Calculated properties

| Formula | Space group | System | Method | Remark | Result | experiment |
|---|---|---|---|---|---|---|
| Ga2TeSe4 | I4/m | - | LDA | - | computed Eg 1.3 eV | - |
| Y5Ir4Ni(101) surface | P4/mmm | t_film = 9.8 Å | SevenNet-0 (machine-learned potential) | - | specific surface energy 1.5 J/m² | - |
| MgIn2Ga | I-4m2 | - | r2SCAN | - | average DOS within approximately ±0.2 eV of the Fermi level 0.355 states/eV per atom; Fermi velocity averaged over the Fermi surface 13.12 10⁵ m/s | - |
| NiAu2 | - | (001) film, about 13 Å thick | LDA | - | work function Φ 5.2 eV | - |
| Hf2ZrTaFe8 | P3m1 | yttrium substituting for hafnium (Y_Hf) (next to 12 Fe, 3 Hf and 1 Ta), 25% Y-doped | PBEsol | - | average DOS within approximately ±0.4 eV of the Fermi level 1.079 states/eV per atom; spin polarization near EF -10.39 %; total spin moment per cell 21.28 Bohr magnetons; max. atomic spin moment ms 1.630 Bohr magnetons | - |
| Mg2Zn3S4Te | R3m | (11-20) surface, 3.9 Å film | r²SCAN+rVV10 | - | conduction band minimum below the vacuum level 3.2 eV | - |
| B3N2As | I-4m2 | (100) surface, 7.1 Å film | LAK | doubtful: it includes the strain energy of another functional's geometry | specific surface energy 0.5 J/m² | - |
| Fe4CoAl2 | R-3m | neutral Al-on-Fe antisite (next to 4 Al, 3 Co and 7 Fe), 28-atom cell | PBEsol | - | average outward displacement of the defect's nearest neighbors 0.030 Å; maximum atomic displacement in the host lattice 0.087 Å | - |
| CoC4N2H4Cl2 | - | arsenic substituting for carbon (As_C) in a sheet, 1/8 substitution | PBEsol | - | computed HOMO-LUMO energy gap ΔEHL 0.000 eV | - |
| YZnAsO | R-3m | - | PBEsol | - | computed max. energy gap near EF 0.678 eV; computed HOMO-LUMO energy gap ΔEHL 0.678 eV | YZnAsO (P4/nmm): band gap 1.9 eV (optical) |
| VMo2B2(101) surface | P4/mbm | t_film = 9.6 Å | HSE06 | - | computed Eg 0.0 eV | - |
| K2CdSn | Cmcm | arsenic substituting for tin (As_Sn), 1/8 substitution | r2SCAN | doubtful | total spin moment per cell 0.250 Bohr magnetons; max. atomic spin moment ms 0.015 Bohr magnetons | - |
| ordered AlP0.8As0.2 | Cm | neutral phosphorus on the arsenic site (P_As), supercell of 50 atoms | HSE06 | - | average outward displacement of the defect's nearest neighbors -0.061 Å; maximum atomic displacement in the host lattice 0.062 Å | - |
| Cr8Rh | I4/mmm | - | PBEsol | - | average DOS within approximately ±0.2 eV of the Fermi level 1.032 states/eV per atom; G_Hill 109.9 GPa; Young's modulus (Voigt–Reuss–Hill average) 291.1 GPa; single-crystal elastic constant C11 438.8 GPa; single-crystal elastic constant C12 211.4 GPa; single-crystal elastic constant C13 173.7 GPa | - |
| ordered GeS0.5Se0.5 | - | neutral selenium-site vacancy (V_Se) in a sheet, supercell of 32 atoms | EV93 | - | conduction band minimum below the vacuum level 3.2 eV | - |
| Fe3Ge | Pm-3m | - | HSE06 | - | net spin moment 2.0 μ_B/atom | saturation moment per atom 1.65 μB (cubic) |